Calculated properties

1. TiVO$_{4}$ (Pmn2$_{1}$, No. 31): DFT-PBEsol atomic volume 16.1 Å^3/atom
2. CuCo$_{2}$AlO$_{4}$ (C2/m, No. 12), biaxially strained by +0.75% in the (001) plane: DFT-PBEsol atomic volume 9.9 Å^3/atom
3. In$_{2}$ClBr (P4/mmm, No. 123): WC atomic volume 27.7 Å^3/atom
4. MoHfSe4 (P-4m2): PET-OMat-S (machine-learned potential) (remark: doubtful) atomic volume 22.2 Å^3/atom
5. NaMn$_{3}$O$_{6}$F (R$\bar{3}$, No. 148): PBE+U atomic volume 10.7 Å^3/atom
6. Ge$_{2}$Bi$_{2}$Te$_{5}$ (Cm, No. 8): DFT (r2SCAN) atomic volume 33.4 Å^3/atom
7. Sc$_{5}$AlN$_{6}$ (C2/m, No. 12), uniaxial strain ε = +1.5% along [100]: DFT-PBEsol atomic volume 10.8 Å^3/atom
8. rock-salt YAs (Fm-3m): MACE-MPA-0 (machine-learned potential) atomic volume 24.9 Å^3/atom; vs experiment: volume 24.21 Å³/atom (diffraction)
9. SnWO$_{5}$ (Cc, No. 9), uniaxial strain ε = -2% along [010]: DFT-PBEsol atomic volume 11.9 Å^3/atom
10. GaAl2P3 (Cc): PET-OMAD-S (machine-learned potential) atomic volume 20.4 Å^3/atom
11. NbVMn (Imma, No. 74): MACE-MPA-0 (machine-learned potential) atomic volume 14.4 Å^3/atom
12. TiSiO$_{4}$ (titanium orthosilicate) (Pmma, No. 51): DFT (r2SCAN) atomic volume 20.4 Å^3/atom
13. Hf3ZrO8 (P-4m2), at 6 GPa: DFT (r2SCAN) atomic volume 10.7 Å^3/atom
14. WMoN$_{2}$ (Pmm2, No. 25): RPBE atomic volume 10.5 Å^3/atom
15. TiNbAlC (P$\bar{3}$m1, No. 164): PET-OMat-S (machine-learned potential) atomic volume 14.4 Å^3/atom
16. Sr$_{2}$CuO$_{2}$Br$_{2}$ (I4/mmm, No. 139), biaxially strained by +2.4% in the (100) plane: PBE+D4 atomic volume 20.4 Å^3/atom; vs experiment: unstrained Sr2CuO2Br2 (I4/mmm): volume 19.50 Å³/atom (diffraction)